BeRbAs in P63/mmc, at the lattice parameters of RbBeP
functional: PBEsol
polycrystalline shear modulus in the Voigt-Reuss-Hill approximation: 35.37 GPa
E_VRH: 88.18 GPa
elastic modulus C11: 144.6 GPa
elastic modulus C12: 48.87 GPa
elastic modulus C13: 15.26 GPa

ZnMg2O3 in P-3m1
functional: SevenNet-l3i5 (machine-learned potential)
polycrystalline shear modulus in the Voigt-Reuss-Hill approximation: 77.20 GPa
E_VRH: 197.8 GPa
elastic modulus C11: 275.1 GPa
elastic modulus C12: 96.17 GPa
elastic modulus C13: 82.30 GPa
elastic modulus C33: 281.5 GPa

Zn3Pt12Cr in P4/mmm
functional: PET-OMat-S (machine-learned potential)
polycrystalline shear modulus in the Voigt-Reuss-Hill approximation: 68.16 GPa
E_VRH: 180.6 GPa
elastic modulus C11: 234.6 GPa
elastic modulus C12: 137.4 GPa
elastic modulus C13: 143.1 GPa
elastic modulus C33: 231.7 GPa

AuIrS4 in P2/m
functional: PET-MAD-S 1.6 (machine-learned potential)
polycrystalline shear modulus in the Voigt-Reuss-Hill approximation: 47.84 GPa
E_VRH: 114.4 GPa
polycrystalline Poisson's ratio ν (Hill average): 0.196
longitudinal wave velocity of the polycrystalline aggregate: 4.085 km s⁻¹
polycrystalline transverse sound velocity: 2.512 km s⁻¹
elastic Debye temperature θ_D: 309.9 K

Co5Zr in Cmmm
functional: r2SCAN
remark: doubtful
polycrystalline shear modulus in the Voigt-Reuss-Hill approximation: 71.68 GPa
E_VRH: 189.3 GPa
structural energy difference relative to the F-43m form: 92.42 meV per atom
polycrystalline Poisson's ratio ν (Hill average): 0.321
longitudinal wave velocity of the polycrystalline aggregate: 5.611 km s⁻¹
polycrystalline transverse sound velocity: 2.884 km s⁻¹

PoAsBr in P3m1
functional: vdW-DF-cx
polycrystalline shear modulus in the Voigt-Reuss-Hill approximation: 23.36 GPa
E_VRH: 59.69 GPa
elastic modulus C11: 82.04 GPa
elastic modulus C12: 23.21 GPa
elastic modulus C13: 33.17 GPa

LiI in P63/mmc
functional: PET-OMAD-S+D3(BJ) (machine-learned potential)
polycrystalline shear modulus in the Voigt-Reuss-Hill approximation: 16.49 GPa
E_VRH: 40.58 GPa
polycrystalline Poisson's ratio ν (Hill average): 0.230
longitudinal wave velocity of the polycrystalline aggregate: 3.169 km s⁻¹
polycrystalline transverse sound velocity: 1.876 km s⁻¹
elastic Debye temperature θ_D: 215.3 K
observed: LiI (Fm-3m): longitudinal speed of sound 2.846 km/s (isotropic speed), Debye temperature 176 K (from elastic constants); LiI (NaCl structure, Fm-3m): shear modulus 10.89 GPa (polycrystal, 298 K, Voigt-Reuss-Hill average of single-crystal constants, from single-crystal elastic constants), Young's modulus 27.45 GPa (polycrystal, 298 K, Voigt-Reuss-Hill average of single-crystal constants, from single-crystal elastic constants), transverse speed of sound 1.609 km/s (polycrystal, derived from elastic constants and density, VRH average); LiI (rock salt, Fm-3m): Poisson's ratio 0.261 (single crystal, 295 K, Hill average of single-crystal constants, ultrasonic pulse)

W2AlInSe8 in Cm
functional: PET-OMAD-S (machine-learned potential)
polycrystalline shear modulus in the Voigt-Reuss-Hill approximation: 27.55 GPa
E_VRH: 71.58 GPa
polycrystalline Poisson's ratio ν (Hill average): 0.299
longitudinal wave velocity of the polycrystalline aggregate: 3.652 km s⁻¹
polycrystalline transverse sound velocity: 1.956 km s⁻¹
elastic Debye temperature θ_D: 232.4 K